We ran HSE06 on rhombohedral BGa2InP4 (R3m) and found that its calculated VBM–CBM gap is 0.81 eV.
When Ca3SbIBr2 (P4/mmm) is calculated with r²SCAN+D3(BJ)+SOC, the calculated minimum direct band gap is 1.548 eV.
In experiments on Ba2BiNbO6 (double perovskite, R-3), the band gap is 2.8 eV (film, 300 K, UV-vis-NIR absorption). We ran GW (G0W0@r²SCAN) on Ba2BiNbO6 (C2/m) (+1.6% uniaxial strain along [001]) and found that its calculated VBM–CBM gap is 2.93 eV.
When ZrNi5 (Cmmm) (on the lattice of TiNi5) is calculated with PBEsol (remark: without LO-TO splitting), the maximum zone-center phonon frequency (no LO-TO splitting) is 308 cm-1.
We ran LDA on orthorhombic CdSeTe3Zn3 (Amm2) (+1% biaxial strain in the (010) plane) and found that its calculated minimum direct band gap is 0.732 eV.
When AgC2Rb (P4/mmm) is measured, the highest zone-centre phonon is 1961 cm⁻¹ (powder, Raman). We ran AM05 on tetragonal AgC2Rb (P4/mmm) (remark: without LO-TO splitting) and found that its maximum zone-center phonon frequency (no LO-TO splitting) is 1974 cm-1.
When H2HgNCl (Pmma) (+0.5% uniaxial strain along [010]) is calculated with r²SCAN+D3(BJ) (remark: without LO-TO splitting), the maximum zone-center phonon frequency (no LO-TO splitting) is 3366 cm-1.
We ran vdW-DF2 on NaLuRuH6 (F-43m) and found that its formation energy from the elements is -0.56 eV atom⁻¹.
When Ti2MoAlN2 (Imm2) (at 12 GPa) is calculated with r²SCAN, the electronic density of states near the Fermi level (within about 0.2 eV) is 0.607 states/eV per atom.
When orthorhombic Ta5V (Cmmm) is calculated with rev-vdW-DF2, the atomic volume is 17.2 Å³ per atom.
When monoclinic Ag3Ga2InS6 (C2/m) is calculated with PBEsol (remark: doubtful: it relaxed to a cell whose proportions differ from the given one's by over 8%), the atomic volume is 21.1 Å³ per atom.
When Zr3ScAu4 (I4mm) is calculated with PBEsol (remark: doubtful: the cell and its end members may not have kept one structure), the ΔH_mix relative to ZrAu (P4/nmm) and ScAu (P4/nmm) is 10.09 meV/atom.
When tetragonal ordered Sc0.5In0.5N (I4_1/amd) is calculated with PET-MAD-S 1.6+D3(BJ) (machine-learned potential) (remark: without LO-TO splitting), the maximum zone-center phonon frequency (no LO-TO splitting) is 516 cm-1.
When Ir4Bi4Se3S (R3) is calculated with optB88-vdW (remark: doubtful: it includes the strain energy of another functional's geometry), the formation energy from the elements is -0.18 eV atom⁻¹.
We ran HISS+SOC on cubic CuPd2Sn (Fm-3m) and found that its atomic volume is 15.3 Å³ per atom.
We ran PBEsol on tetragonal GaHfRu2 (P4/mmm) and found that its atomic volume is 14.9 Å³ per atom.